Computed values

- GeSi$_{3}$ (P3m1), +2% equibiaxial strain in (10$\bar{1}$0): Tersoff (force field) energy relative to the unstrained cell 9.378 meV/atom, mean in-plane stress, positive in tension 3.552 GPa
- CoMoNiSi$_{6}$ (P3m1): DFT-r2SCAN density of states within about 0.2 eV of the Fermi level 0.310 states/eV per atom
- Al$_{2}$AsSb (P3m1), +2% strain applied along the [1$\bar{1}$00] axis: DFT (LDA) energy relative to the unstrained cell 2.818 meV/atom, uniaxial stress, positive in tension 1.811 GPa
- NNbO (I4$_{1}$md), at 8 GPa: DFT-PBE volume 12.8 Å³/atom; vs experimental value: NNbO (P21/c) at ambient pressure: volume = 10.65 Å³/atom (diffraction)
- Hf2ZrTiO8 (I-42m): DFT-r2SCAN lattice constant a 5.010 Å, lattice constant c 10.41 Å, density 7.931 g/cm³, mean distance to the nearest neighbour 1.972 Å
- Pt$_{3}$Se$_{8}$Sn, 2D sheet: WC ionization energy 5.52 eV
- AlAs$_{2}$Ga$_{2}$N (I$\bar{4}$m2): DFT-r2SCAN hole mass (harmonic mean over directions) 0.154 m_e
- GeN$_{8}$Si$_{5}$ (Pm), +1.2% equibiaxial strain in (010): HSE06@PBE calculated smallest direct gap 5.438 eV
- BiCdClO$_{2}$ (P2$_{1}$/m), -0.5% strain applied along the [001] axis: MACE-MPA-0+D3(BJ) (machine-learned potential) energy relative to the unstrained cell 0.113 meV/atom, uniaxial stress, positive in tension -0.381 GPa
- NbO$_{6}$ScSr$_{2}$ (Amm2), -1.5% equibiaxial strain in (010): MACE-MPA-0 (machine-learned potential) energy relative to the unstrained cell 5.010 meV/atom, mean in-plane stress, positive in tension -3.918 GPa
- Mg$_{3}$O$_{8}$Si$_{2}$Zn (R$\bar{3}$m): mBJ mean electron mass 0.42 m_e
- S$_{7}$SeSn$_{3}$Ti (P3m1): DFT (LDA) (remark: doubtful: the gap is so narrow that the bands may be crossed or inverted) calculated band gap 0.02 eV
- Cd$_{7}$S$_{6}$Se (R3m), -0.5% equibiaxial strain in (0001): PW91 hole mass (harmonic mean over directions) 0.384 m_e, energy relative to the unstrained cell 0.387 meV/atom, mean in-plane stress, positive in tension -0.451 GPa
- MgY2Ge2 (P4/mbm), -3% biaxial strain in the (100) plane: DFT-PBEsol calculated band gap 0.00 eV
- C$_{4}$Nb$_{2}$VW (Pmm2): revPBE density of states within about 0.2 eV of the Fermi level 0.668 states/eV per atom
- Bi2O2Se (I4/mmm), +4.5% shear strain between [100] and [001]: DFT (LDA) energy relative to the unstrained cell 2.231 meV/atom, shear stress 0.903 GPa
- GaInS$_{2}$ (R3m): r2SCAN+D3(BJ)-ATM hole mass (harmonic mean over directions) 0.417 m_e
- Fe$_{6}$MnPt (P4/mmm): MACE-MPA-0 (machine-learned potential) energy of formation 0.01 eV/atom
- GeO$_{8}$Si$_{3}$ (C2), constrained to the SnSi$_{3}$O$_{8}$ lattice: DFT-PBEsol mean distance to the nearest neighbour 1.633 Å
- HIRb$_{2}$ (P4/mmm), at 1 GPa: DFT-PBEsol (remark: doubtful) mean electron mass 0.44 m_e
- F$_{6}$Ni$_{2}$Tl (P4$_{2}$/mnm): DFT-r2SCAN largest spin moment on one atom 1.740 μB
- AgAl$_{5}$S$_{8}$ (F$\bar{4}$3m), at 3 GPa: PBE+D3(BJ) calculated band gap 1.50 eV
- CGe$_{7}$Si$_{8}$ (Amm2): DFT-r2SCAN volume 19.6 Å³/atom
- Pb$_{2}$Pd$_{2}$Yb (I4/mmm): DFT-PBEsol lattice constant a 4.919 Å, lattice constant c 10.01 Å, density 10.97 g/cm³, mean distance to the nearest neighbour 2.842 Å, shortest distance from Pb to its first shell of neighbours 2.675 Å, longest distance from Pb to its first shell of neighbours 2.900 Å
- BaO$_{6}$SrTi$_{2}$ (P4mm), -0.8% equibiaxial strain in (001): DFT-PBE lattice constant a 5.565 Å, lattice constant c 4.133 Å, density 5.405 g/cm³, mean distance to the nearest neighbour 2.069 Å, shortest distance from O to its first shell of neighbours 1.828 Å, longest distance from O to its first shell of neighbours 1.978 Å
- Cd$_{4}$S$_{2}$SeTe (P3m1), P3m1 ordering, 10% unlike pairs: DFT-PBEsol energy of formation -0.53 eV/atom
- IMgPZn (P3m1): DFT-PBE lowest optical phonon at the zone centre (negative if imaginary) 55.48 cm⁻¹
- CsCl-type RuSi (Pm-3m): DFT-PBE volume 12.7 Å³/atom
- tetragonal S$_{2}$Si (I$\bar{4}$2d): DFT-r2SCAN lowest optical phonon at the zone centre (negative if imaginary) 124.2 cm⁻¹, mean electronic relative permittivity 4.848
- WMo2S6, sheet, +0.8% biaxial strain in its plane: HSE06@PBE calculated smallest direct gap 2.327 eV
- AgSb$_{2}$Y (P4/nmm): DFT-PBE density of states within about 0.2 eV of the Fermi level 0.308 states/eV per atom
- GaInSe$_{3}$, 2D sheet, uniaxial strain ε$_{yy}$ = +1%, y in-plane and ⊥ shortest lattice vector: DFT (LDA) (remark: doubtful) electron affinity 6.12 eV